r2SCAN+SOC predicts that Cd1 In1 Rh2 [Fm-3m] has an average volume per atom of 16.3 Å3/atom.

DFT (PBEsol) gives Au2 Br4 Cs1 Rb5 [C2/m] (-0.5% biaxial strain parallel to (001)) an average volume per atom of 41.1 Å3/atom.

r2SCAN meta-GGA gives Au2 Cd1 Ge1 S3 Se1 [Cm] an average volume per atom of 23.8 Å3/atom.

DFT-LDA predicts that Cs2TeS2 [Cmc21] has an average volume per atom of 32.6 Å3/atom.

r2SCAN meta-GGA predicts that As1 In2 Sb1 [I-42d] has an average volume per atom of 31.7 Å3/atom.

r2SCAN+D3(BJ) predicts that Ca1 Cs2 F2 H2 [I4/mmm] (under 4 GPa pressure) has an average volume per atom of 19.8 Å3/atom.

r2SCAN meta-GGA predicts that Ag2 Se2 Sr1 [P-3m1] has an average volume per atom of 24.9 Å3/atom.

r2SCAN meta-GGA gives As1 K1 Na1 Rb1 [F-43m] an average volume per atom of 29.9 Å3/atom.

r2SCAN+SOC gives Ag1 Mg1 Sn1 [P6_3/mmc] an average volume per atom of 21.3 Å3/atom.

PET-OMat-S (machine-learned potential) predicts that Ag1 Sb3 [P4/mmm] has an average volume per atom of 25.4 Å3/atom.

DFT (PBEsol) predicts that beta-MoNi4 (+1.5% biaxial strain parallel to (001)) has an average volume per atom of 11.3 Å3/atom. In experiments on unstrained MoNi4 (I4/m), the volume is 11.66 Å³/atom (diffraction).

DFT (PBEsol) gives WC-type zirconium monosulfide (-1% biaxial strain parallel to (10-10)) an average volume per atom of 17.1 Å3/atom. When unstrained ZrS (P4/nmm) is measured, the volume is 19.88 Å³/atom (diffraction).

DFT-LDA predicts that Cd2 Mg1 S2 Se1 [I-4m2] has an average volume per atom of 24.2 Å3/atom.

DFT (PBEsol) gives In1 Pd2 Sr1 [P6_3/mmc] (-0.5% axial strain in the [11-20] direction) an average volume per atom of 22.9 Å3/atom.

DFT (PBEsol) gives Cu1 Mg1 Pt1 Sc1 [F-43m] an average volume per atom of 16.1 Å3/atom.

DFT-LDA gives TaPtAl [F-43m] (-2.4% uniaxial strain along [110]) an average volume per atom of 17.6 Å3/atom.

DFT-LDA predicts that B2PBi [R3m] has an average volume per atom of 15.2 Å3/atom.

r2SCAN+rVV10 gives Cs2RbZn3H9 [R-3m] an average volume per atom of 14.0 Å3/atom.

r2SCAN+rVV10 predicts that Al2 Cu2 Ni1 Rh1 Zr2 [P-4m2] has an average volume per atom of 14.8 Å3/atom.

r2SCAN meta-GGA gives B2 Ga2 In1 P5 [R3m] an average volume per atom of 17.7 Å3/atom.

PET-OMAD-S (machine-learned potential) gives C15 ZrCr2 [Fd-3m] an average volume per atom of 14.6 Å3/atom. As measured, it has a volume of 15.65 Å³/atom (diffraction).

HSE06 hybrid DFT gives Au3 In1 Sc4 [R-3m] (-1% biaxial strain parallel to (10-10)) an average volume per atom of 20.0 Å3/atom.

DFT-LDA predicts that Co1 Ge3 La1 [I4mm] has an average volume per atom of 17.8 Å3/atom. As measured, it has a volume of 18.67 Å³/atom (diffraction).

r2SCAN-L gives SrCaS2O8 [R-3] an average volume per atom of 12.8 Å3/atom.